| Crystal | Space group | Case | expt. | Functional | ΔE_f [eV per atom] |
|---|---|---|---|---|---|
| MgGaAlO4 | Imma | - | - | r2SCAN | -2.81 |
| BaPtAs | P-6m2 | - | - | r2SCAN | -1.14 |
| rhombohedral AlO₃Sm | R3̄c | - | AlO3Sm (perovskite, Pnma): formation enthalpy = -1790 kJ/mol (298 K) | r2SCAN | -3.62 |
| monoclinic BaNaP₇ | P2₁/m | - | - | r2SCAN+rVV10 | -0.52 |
| MgCdP2O7 | P21/c | - | - | HSE06 | -2.32 |
| cubic FOY | F4̄3m | - | FOY (R-3m): formation enthalpy = -1235 kJ/mol, or -4.266 eV/atom (powder, 298 K, oxide melt drop solution calorimetry) | r2SCAN | -4.16 |
| tetragonal Ga₂Nb | I4₁/amd | - | - | r2SCAN | -0.34 |
| orthorhombic Ca₃Sb₂ | Pnma | - | Ca3Sb2 (La2O3 type (D5_2), P-3m1): formation enthalpy = -728 kJ/mol (298 K) | r2SCAN+rVV10 | -1.19 |
| Na2PbCl6 | R-3 | - | - | r2SCAN+rVV10 | -1.47 |
| tetragonal BiHoNi | P4/nmm | spin-restricted | - | r2SCAN | -0.60 |
| hexagonal AsSSrTa | P6₃mc | - | - | r2SCAN | -1.14 |
| monoclinic Ag₄Au₃Pd₂ | C2/m | - | - | r2SCAN+rVV10 | -0.10 |